1. Sr3PI3 (I4132): an estimate of Ce³⁺'s light (r2SCAN+U ΔSCF and a learned potential's force constants, scaled to measurement) estimated Eem (Ce³⁺, 5d→4f) 2.50 eV
2. CaY2ScAl3HfO12 (Ibca): an estimate of Ce³⁺'s light (PBEsol ΔSCF and a learned potential's force constants, scaled to measurement) estimated Eem (Ce³⁺, 5d→4f) 2.70 eV
3. Ba2LaAlO5 (Pbcm): an estimate of Ce³⁺'s light (r2SCAN+U ΔSCF and a learned potential's force constants, scaled to measurement) estimated Eem (Ce³⁺, 5d→4f) 2.63 eV
4. Al₅Gd₃O₁₂ garnet: an estimate of Ce³⁺'s light (PBEsol ΔSCF and a learned potential's force constants, scaled to measurement) estimated Eem (Ce³⁺, 5d→4f) 2.35 eV